First-principles data

crystal & space group & system & experimental value & functional & remark & result \\
\hline
monoclinic MoOF4 & C2/c & - & - & rVV10 & - & bulk modulus 15 GPa \\
orthorhombic Y2O3 & Pbcn & - & Y2O3 (C-type, Ia-3): formation enthalpy -1905 kJ/mol & GGA-PBEsol & - & formation energy -3.64 eV per atom \\
trigonal Pt2Al3 & P-3m1 & - & - & GGA-PBEsol & - & elastic constant C33 312.7 GPa; elastic constant C44 84.87 GPa; Poisson's ratio (Hill average) 0.288; longitudinal speed of sound in a polycrystal 5.295 km/s; transverse speed of sound in a polycrystal 2.886 km/s; elastic Debye temperature 381.5 K \\
orthorhombic La4Ge2SSe & Imma & Imma ordering, 62% unlike pairs & - & r2SCAN+SOC & doubtful: it includes the strain energy of another functional's geometry & energy relative to the P2/m order -7.301 meV/atom \\
triclinic MgP4O8 & P-1 & - & - & r2SCANh & - & onset of strong absorption (10 per μm) 3.360 eV; reflectance at 589 nm 11.19 %; refractive index at 589 nm 1.978; extinction coefficient at 589 nm 0.199; refractive index at 193 nm 1.911; extinction coefficient at 193 nm 0.667 \\
orthorhombic CaYAg2Ga4 & Amm2 & - & - & OFR2 & - & calculated band gap 0.00 eV \\
trigonal Ga3B3As4Sb2 & P3m1 & - & - & GGA-PBEsol & - & volume 19.6 Å³ per atom \\
orthorhombic V2WSi6 & C222 & - & - & HSE & - & volume 12.7 Å³ per atom \\
A15 V3Ge & Pm-3n & +1% uniaxial strain along [110] & unstrained V3Ge (Pm-3n): volume 13.69 Å³/atom (diffraction) & r²SCAN & - & volume 13.3 Å³ per atom \\
Na2VS2F & C2/m & - & - & DFT-LDA & - & density of states within about 0.4 eV of the Fermi level 0.465 states/eV per atom; largest spin moment on one atom 1.038 μB \\
orthorhombic CS2 & Cmce & - & - & HSE06+D3 & - & calculated smallest direct gap 4.265 eV; hole mass (harmonic mean over directions) 1.670 m_e \\
murdochite-type Mg6MnO8 & - & - & - & GGA-PBEsol & - & volume 9.8 Å³ per atom \\
PtPd2Al & Fmmm & - & - & r²SCAN & - & volume 14.7 Å³ per atom \\
monoclinic PbCu3O4 & Pc & - & - & SevenNet-0 (machine-learned potential) & doubtful: it relaxed to a cell whose proportions differ from the given one's by over 8% & lowest optical phonon at the zone centre (negative if imaginary) 35.97 cm⁻¹ \\
AgAuIn4 & Amm2 & - & - & HSE & doubtful: it includes the strain energy of another functional's geometry & formation energy -0.07 eV per atom \\
tetragonal AuCu2Ag & I-4m2 & - & - & DFT-LDA & doubtful: it includes the strain energy of another functional's geometry & formation energy 0.03 eV per atom \\
hexagonal Ni6In2SnSb & P-6m2 & - & - & BLYP & doubtful: it includes the strain energy of another functional's geometry & formation energy 0.12 eV per atom \\
ThBi & R-3m & - & - & SOGGA11 & - & lowest optical phonon at the zone centre (negative if imaginary) 42.39 cm⁻¹ \\
VPtSe2Te2 & P-3m1 & - & - & rVV10 & - & volume 24.3 Å³ per atom \\
stannite Cu2HgSnSe4 & I-42m & - & band gap 0.17 eV (tetragonal) & r2SCAN0 & - & calculated smallest direct gap 1.021 eV \\
Sc4SnGeSe2 & P2/m & - & - & GGA-PBEsol & - & volume 21.1 Å³ per atom \\
rhombohedral KAgC2N2 & R-3m & under uniaxial strain of -3% in the [1-100] direction, other dimensions fixed & - & r²SCAN & - & calculated band gap 3.51 eV \\
orthorhombic TiRh5 & Cmmm & - & - & r²SCAN & - & density of states within about 0.2 eV of the Fermi level 1.008 states/eV per atom \\
monoclinic ZrV2Te4 & C2/m & - & - & r²SCAN & not the ground state & density of states within about 0.2 eV of the Fermi level 0.537 states/eV per atom; spin polarisation near the Fermi level 24.25 %; largest spin moment on one atom 2.275 μB \\
cubic Cs2LiOsC6N6 & Fm-3m & - & - & GGA-PBEsol & - & calculated band gap 0.00 eV \\
TaTiNb5Pd & Immm & - & - & BEEF-vdW & - & density of states within about 0.2 eV of the Fermi level 1.367 states/eV per atom \\
cubic Co3GaC & Pm-3m & - & - & SOGGA & doubtful: the average over energy may be far from the value at the Fermi level itself, and can even change the other way & density of states within about 0.2 eV of the Fermi level 0.549 states/eV per atom \\
Au3Ni4Si & P4/mmm & at 9 GPa & - & r²SCAN & - & lattice constant a 2.770 Å; lattice constant c 13.13 Å; density 14.07 g/cm³; mean distance to the nearest neighbour 2.505 Å; mean distance from the Ni site to its first shell of neighbours 2.627 Å \\
anatase (TiO2) & - & strained +3.38% in shear between [001] and [100] & unstrained TiO2 (anatase, I41/amd): smallest direct gap 3.5 eV, hole mass 0.8 m_e (298 K) & HSE & - & calculated smallest direct gap 4.026 eV; hole mass (harmonic mean over directions) 1.424 m_e; energy relative to the unstrained cell 2.125 meV/atom; shear stress 1.827 GPa \\
monoclinic Bi2PS2 & C2/m & - & - & HSE & - & calculated band gap 0.64 eV \\
MnPd2Co & I4/mmm & - & - & GGA-PBEsol & - & volume 13.3 Å³ per atom \\
rhombohedral KScBi2O6 & R3 & - & - & HSE & - & formation energy -1.74 eV per atom \\